Simulation summary

Experimentally, ZnCs2Ge3Te8 (P212121) has a volume of 35.86 Å³/atom (293 K, diffraction). According to HSEsol, ZnCs2Ge3Te8 (space group P212121) has a mean atomic volume of 35.9 Å³ per atom.
According to HSE06+D3, KFeO2 (space group Pbca) has a theoretical band gap Eg of 4.76 eV.
In experiments on MgAl2O4 (Fd-3m), the volume is 9.42 Å³/atom (diffraction). According to PBE, MgAl2O4 spinel (space group Fd-3m) has a mean atomic volume of 9.7 Å³ per atom.
At the HSEsol level, δ-aluminium oxyhydroxide (space group Pmn21) shows a C33 of 390 GPa, a C44 of 186 GPa and a C66 of 139 GPa.
In the lab, PbWO4 (I41/a) shows a volume of 14.99 Å³/atom (290 K, diffraction). According to revTPSS, scheelite-type PbWO4 (space group I41/a) has a mean atomic volume of 15.1 Å³ per atom.
As measured, SnZrPd2 (Fm-3m) has a = 6.561 Å (cubic MnCu2Al-type full Heusler, 300 K, powder XRD). According to r2SCAN0, L21 SnZrPd2 has a lattice parameter along the a axis of 6.559 angstrom.
According to QSGW with the vertex, KBOC (space group R3m) (r2SCAN-optimized structure) has a theoretical band gap Eg of 9.73 eV.
In the lab, Au3Ba4Ge20 (Pm-3n) shows a volume of 23.32 Å³/atom (diffraction). At the r2SCAN0 level, type-I clathrate Au3Ba4Ge20 shows a mean atomic volume of 23.2 Å³ per atom.
As measured, Pt2V (Immm) has a formation enthalpy of -111.6 kJ/mol, or -0.3856 eV/atom (direct synthesis calorimetry at 1473 K). At the MACE-MPA-0 (a learned potential that was trained on PBE), at its own relaxed structure and not DFT's level, MoPt2-type Pt2V shows an E_f of -0.54 eV per atom.
According to revPBE+D3, rubidium tetrachlorocuprate (space group Cmce) has a B0 of 16 GPa.
Measurements on Fe2Ca3Si3O12 (Ia-3d) find a C44 of 85 GPa (andradite, garnet, single crystal, 298 K, 96 mol% andradite). At the HSE06 level, andradite garnet Fe2Ca3Si3O12 shows a C33 of 281 GPa, a C44 of 82.2 GPa and a C66 of 82.2 GPa.
When Rh3Ti (Pm-3m) is measured, the volume is 13.96 Å³/atom (diffraction). At the OFR2 level, L12 Rh3Ti shows a mean atomic volume of 13.8 Å³ per atom.